{"compound": "HfMgLu2Rb4O8", "space_group": "Pmma", "method": "r2SCAN+rVV10", "cell volume per atom [Å^3/atom]": 15.3}
{"compound": "BaIr2Zn3", "space_group": "P6/mmm", "method": "DFT (r2SCAN)", "elastic shear modulus [GPa]": 40.3, "Young's modulus (Y) [GPa]": 107}
{"compound": "WScYN4", "space_group": "Pnma", "method": "hybrid DFT (HSE06)", "calculated smallest direct gap [eV]": 3.32, "calculated Eg (with SOC) [eV]": 3.13}
{"compound": "Ru2ThSi2", "space_group": "I4/mmm", "method": "DFT (r2SCAN)", "formation energy [eV/atom]": -0.99}
{"compound": "ReBaO3", "space_group": "Pm-3m", "method": "hybrid DFT (HSE06)", "calculated smallest direct gap [eV]": 2.84, "calculated Eg (with SOC) [eV]": 2.20}
{"compound": "LiKO", "space_group": "P4/nmm", "method": "DFT (r2SCAN)", "cell volume per atom [Å^3/atom]": 12.9}
{"compound": "Ti2BC", "space_group": "Pmma", "system": "neutral C-site vacancy", "method": "DFT (r2SCAN)", "formation energy of a vacancy of the most electronegative species [eV]": 1.01, "M_tot(with vacancy) − M_tot(pristine) [μB]": 0.00}
{"compound": "Hg2TlI", "space_group": "I4/mmm", "method": "r2SCAN+rVV10", "formation energy [eV/atom]": -0.25}
{"compound": "Pd2Te3", "space_group": "R-3", "method": "DFT (r2SCAN)", "elastic shear modulus [GPa]": 21, "Young's modulus (Y) [GPa]": 56}
{"compound": "SrZnO2", "space_group": "Pnma", "method": "hybrid DFT (HSE06)", "cell volume per atom [Å^3/atom]": 13.8, "measured": "volume 13.90 Å³/atom (diffraction)"}
{"compound": "NaTi3Ru2IrAlBi", "space_group": "I-4m2", "method": "DFT (PBEsol)", "cell volume per atom [Å^3/atom]": 17.7}
{"compound": "TaSn8Cr7YAs7O48", "space_group": "Cmm2", "method": "r2SCAN+U", "remark": "the magnetic order is undecided", "maximum local magnetic moment [μB]": 2.44, "μ0M [T]": 0.05, "energy of the lowest non-ferromagnetic order relative to the ferromagnetic state [meV per magnetic atom]": -1}
{"compound": "Sc3B4Br", "space_group": "R-3m", "method": "DFT (r2SCAN)", "cell volume per atom [Å^3/atom]": 12.6}
{"compound": "GeSi7", "space_group": "P21", "method": "r2SCAN+rVV10", "density ρ [g/cm^3]": 2.72, "E_compound − E_competing phases [meV per atom]": 35, "E_coh [eV/atom]": 4.69}
{"compound": "BeSi2CN2", "space_group": "Cm", "method": "hybrid DFT (HSE06)", "formation energy [eV/atom]": -0.92}
{"compound": "V17S32", "space_group": "P1", "method": "hybrid DFT (HSE06)", "calculated E_gap [eV]": 0.39}